When Li₂MnBr₂Cl₂ in Pmm2 is calculated with r2SCAN, the G_VRH is 14.32 GPa, the polycrystalline Young's modulus (Hill) is 35.89 GPa, the maximum local spin moment is 4.566 μB, the Poisson's ratio (Voigt–Reuss–Hill average) is 0.253, the polycrystalline longitudinal sound velocity is 3.648 km s⁻¹ and the vt (polycrystal) is 2.097 km s⁻¹. When the (100) surface of Cu2AlBS4 in I-4 (12.7 Å film) is calculated with LDA (remark: doubtful: the cells may differ in a second way, such as a distortion that only some of them made, so their differences needn't come from the stated change), the ionisation energy is 5.99 eV. When a (010)-oriented surface of CdSnZnO₃ in P2₁/m (slab thickness = 4.4 Å) is calculated with LDA (remark: doubtful), the calculated direct band gap is 1.623 eV. We ran r2SCAN on indium on the titanium site (InTi) in BaAg₂TiF₈ in P2/m (1/4 substitution) and found that its cell length a is 4.525 angstrom, its unit cell dimension b is 7.616 angstrom, its mean dopant-site bond length (CN = 6) is 2.096 angstrom and its atomic volume change ΔΩ/Ω0 is -0.473 %. We ran PBEsol+DMFT on a (100)-oriented surface of MnFe₃ in I4/mmm (slab thickness = 5.1 Å) and found that its maximum dynamically screened moment of a d shell in the paramagnetic state is 3.604 μB and its largest instantaneous d-shell magnetic moment is 3.744 μB. When a (10-11) film of AlP3 (about 10 Å thick, with Ga for the outermost Al) is calculated with PBEsol, the work function φ is 4.59 eV. We ran HSE06 on boron on the carbon site (BC) (next to 2 Nb, 3 Ta and 1 Ti) in Ta₃Nb₂TiC₆ in P-1 (1/12 substitution) and found that its substitutional energy is 0.17 eV. We ran HSE06 on Cu2ZnIn2SeS4 in Cm (remark: doubtful: it includes the strain energy of another functional's geometry) and found that its E_mix (ref. Cu₂ZnIn₂Se₅ and Cu₂ZnIn₂S₅, both Cm) is 6.179 meV atom⁻¹. We ran PBEsol+D3(BJ) on a 2D sheet of Mg₂Al₂Se₃Te₂ in P-3m1 (2-layer) and found that its directionally averaged hole effective mass (harmonic mean) is 0.507 m₀. When neutral interstitial oxygen (Oᵢ) in YNi₃Zn₂ in Cmmm (36-atom host supercell, chemical potentials taken from the elemental phases) is calculated with LDA (remark: doubtful: it includes the strain energy of another functional's geometry), the defect formation energy is -2.66 eV. When bulk LaBr3 (P63/m) is measured, the optical gap is 5.4 eV (10 K, synchrotron luminescence excitation spectra). When a (0001)-oriented surface of hexagonal lanthanum(III) bromide in P6₃/m (slab thickness = 20.0 Å) is calculated with LDA, the calculated E_gap is 2.95 eV. When K₂LaBiSe₄ in P2/m is calculated with LAK (remark: doubtful), the directionally averaged hole effective mass (harmonic mean) is 0.975 m₀.